Task: estimate the HSE12+SOC result for TiPtO4 in I41md.
Answer: calculated minimum direct band gap 2.940 eV

Q: What does HSEsol give for a (001) slab of AgSbS₂ in P2/c (t_film = 10.8 Å)?
A: The calculated minimum direct band gap is 2.043 eV.
In experiments on bulk AgSbS2 (miargyrite, monoclinic, Cc), the band gap is 1.72 eV (powder, diffuse reflectance spectroscopy).

Q: What does GW (G0W0@r2SCAN) give for a 2D sheet of PbZnTe₂ in P3m1 (1-layer)?
A: The calculated minimum direct band gap is 2.727 eV.

Task: estimate the r2SCAN+SOC result for CsC₂N₅ in C2/c.
Answer: calculated minimum direct band gap 4.688 eV

Q: What does EV93 give for TiAuAl in F4̄3m?
A: The calculated minimum direct band gap is 0.840 eV.

Task: estimate the vdW-DF2 result for a (112̄0) slab of LaPtSbO₆ in P312 (t_film = 5.3 Å).
Answer: calculated minimum direct band gap 1.059 eV

Task: estimate the HSE06 result for a (100) slab of AgF₃ in Pnma (t_film = 8.6 Å) (remark: doubtful).
Answer: calculated minimum direct band gap 0.553 eV

Q: What does SCAN+rVV10 give for the (110) surface of Mg3BN3 in P4/mmm (10.9 Å film)?
A: The calculated minimum direct band gap is 1.150 eV.

Task: estimate the HSE06 result for BaScAuSe₃ in P2₁/m.
Answer: calculated minimum direct band gap 1.062 eV

Task: estimate the EV93 result for a (100) slab of In₂STe₂ in Imm2 (t_film = 8.7 Å).
Answer: calculated minimum direct band gap 1.746 eV

Task: estimate the HSE06 result for a (100) slab of Cs₂MgI₄ in I4/mmm (t_film = 5.8 Å).
Answer: calculated minimum direct band gap 4.313 eV

Q: What does N12-SX give for a (111) slab of Ba₂OsH₆ in Fm3̄m (t_film = 9.2 Å)?
A: The calculated minimum direct band gap is 1.869 eV.